Computed values

Ba3Ru2O9 (R-3m), gap: HSE06, wavelength: 365, period: 100, width: 30, height: 150 by Meep, on r2SCAN => wire-grid extinction ratio at 365 nm 10.9 dB, wire-grid transmittance at 365 nm 62 %
orthorhombic Au₂BaGeSe₄ (No. 23) by r2SCAN+rVV10 => net magnetic moment 0.00 μB per atom
monoclinic titanium oxide Ti₃O₅ (No. 12) by r2SCAN+DMFT at 600 K with no U on the anions => weight of the conductivity under 0.5 eV by DMFT, as a share of the bands' 53 %, daylight transmittance of a metal's 10 nm film by DMFT 86 %, solar absorptance of a flat surface by DMFT 76.7 %, absorption coefficient at 5000 nm by DMFT 8.6 per μm, reflectance at 5000 nm by DMFT 60 %, paramagnet's gap in DMFT's optics 0.0 eV [experimental value: band gap 0.3 eV (single crystal, 295 K, onset of optical conductivity from polarized reflectivity)]
Ba5YO6 (C2/m) by r2SCAN+rVV10 => density 6.25 g/cm³, energy above competing phases 20 meV/atom, cohesive energy 5.65 eV/atom, states at Fermi level 0.16 per eV per atom
AgZn3InS5 (P1) by DFT-HSE06 => calculated least direct gap 2.41 eV, calculated band gap with spin-orbit coupling 2.41 eV
trigonal TiTlSbO₆ (No. 149) by G0W0@r2SCAN (with r2SCAN's spin-orbit coupling added) => calculated excess of the least direct gap over the band gap by G0W0 with spin-orbit coupling 0.19 eV
tetragonal TaGdNaKO₅ (No. 129) by DFT-r2SCAN => calculated band gap 3.72 eV
orthorhombic K₂C₂O₄(021) surface (No. 55) by r2SCAN+rVV10 => surface energy 0.36 J/m²
cubic niobium aluminum antimonide Nb₆AlSb(221) surface (No. 200) by DFT-r2SCAN => work function 3.83 eV
michenerite (PdBiTe) by DFT-r2SCAN => net magnetic moment 0.00 μB per atom
hexagonal Nd₂NCl (No. 194) by DFT-r2SCAN => density 6.82 g/cm³, energy above competing phases -33 meV/atom, states at Fermi level 0.20 per eV per atom
monoclinic scandium titanium oxide Sc₂Ti₂O₇ (No. 12) by DFT-HSE06 => calculated band gap 5.44 eV